First-principles data

Task: estimate the PBE+D3(BJ) result for W2MoReS8 (P-6m2, hexagonal) ((0001) biaxial strain, ε = +2%).
Answer: unit-cell parameter a 3.212 Å, lattice parameter c 23.86 Å, density ρ 7.061 g/cm^3, mean nearest-neighbor separation 2.410 Å, distance from sulfur to the closest atom in its first coordination shell 2.387 Å and longest S bond length in the first coordination shell 2.421 Å

Task: estimate the GGA-PBE result for GaAlP2 (P-4m2, tetragonal).
Answer: unit-cell parameter a 3.895 Å, lattice parameter c 5.500 Å, density ρ 3.157 g/cm^3, mean nearest-neighbor separation 2.382 Å, distance from phosphorus to the closest atom in its first coordination shell 2.380 Å and longest P bond length in the first coordination shell 2.388 Å

Task: estimate the GGA-PBE result for 8H-ZnS (P63mc) (started as P63mc (form 1)).
Answer: unit-cell parameter a 3.849 Å, lattice parameter c 25.17 Å, density ρ 4.008 g/cm^3, mean nearest-neighbor separation 2.357 Å and shortest Zn nearest-neighbor distance 2.357 Å
As measured, it has a = 3.82, c = 24.96 Å (8H). As measured, ZnS (phase not stated) has a density of 4.09 g/cm³ (298 K, CVD).

Task: estimate the GGA-PBEsol result for a 2D form of PbMnCl2I2.
Answer: unit-cell parameter a 3.989 Å, length of lattice vector b 7.298 Å, mean nearest-neighbor separation 2.723 Å, thickness between the outermost atoms 3.852 Å, distance from iodine to the closest atom in its first coordination shell 2.852 Å and longest I bond length in the first coordination shell 3.174 Å

Q: What does GGA-PBE give for TaNbRu2 (Pmmm, orthorhombic)?
A: The unit-cell parameter a is 3.060 Å, the length of lattice vector b is 3.403 Å, the lattice parameter c is 6.134 Å, the density ρ is 12.37 g/cm^3 and the mean nearest-neighbor separation is 2.751 Å.

Task: estimate the r²SCAN result for WMoC (Pnc2).
Answer: unit-cell parameter a 5.217 Å, length of lattice vector b 4.730 Å, lattice parameter c 6.063 Å, density ρ 12.95 g/cm^3, mean nearest-neighbor separation 2.103 Å and distance from tungsten to the closest atom in its first coordination shell 2.099 Å

Q: What does GGA-PBEsol give for Fe2PtNi (Pmmm, orthorhombic) ((010) biaxial strain, ε = +4.5%)?
A: The unit-cell parameter a is 2.727 Å, the length of lattice vector b is 3.429 Å, the lattice parameter c is 5.380 Å, the density ρ is 12.07 g/cm^3, the mean nearest-neighbor separation is 2.510 Å and the distance from platinum to the closest atom in its first coordination shell is 2.635 Å.

Task: estimate the GGA-PBE result for Nb3Ru6Co2Ni (Pmm2, orthorhombic) (pressure: 12 GPa).
Answer: unit-cell parameter a 3.768 Å, length of lattice vector b 3.791 Å, lattice parameter c 11.18 Å, density ρ 11.04 g/cm^3, mean nearest-neighbor separation 2.628 Å and distance from ruthenium to the closest atom in its first coordination shell 2.590 Å

Task: estimate the GGA-PBEsol result for MoWB8 (C2/m, monoclinic) (uniaxial strain ε = +2.4% along [001]).
Answer: unit-cell parameter a 7.563 Å, length of lattice vector b 2.936 Å, lattice parameter c 7.782 Å, density ρ 7.119 g/cm^3, mean nearest-neighbor separation 1.879 Å and distance from boron to the closest atom in its first coordination shell 1.795 Å

Task: estimate the GGA-PBE result for Nb8CN7 (P-3m1).
Answer: unit-cell parameter a 5.994 Å, lattice parameter c 5.533 Å, density ρ 8.230 g/cm^3, mean nearest-neighbor separation 2.209 Å, distance from niobium to the closest atom in its first coordination shell 2.206 Å and longest Nb bond length in the first coordination shell 2.223 Å

Task: estimate the r²SCAN result for epsilon-TiH2 (I4/mmm) (+1.6% biaxial strain in the (001) plane).
Answer: unit-cell parameter a 3.250 Å, lattice parameter c 4.102 Å, density ρ 3.823 g/cm^3, mean nearest-neighbor separation 1.922 Å, distance from titanium to the closest atom in its first coordination shell 1.922 Å and longest Ti bond length in the first coordination shell 1.922 Å
In experiments on unstrained TiH2 (I4/mmm), a = 3.163, c = 4.391 Å. In experiments on unstrained TiH2 (tetragonal, I4/mmm), the density is 3.9 g/cm³.

Task: estimate the GGA-PBEsol result for TiNiSi4 (F222, orthorhombic).
Answer: unit-cell parameter a 4.647 Å, length of lattice vector b 7.872 Å, lattice parameter c 8.535 Å, density ρ 4.656 g/cm^3, mean nearest-neighbor separation 2.513 Å and distance from silicon to the closest atom in its first coordination shell 2.508 Å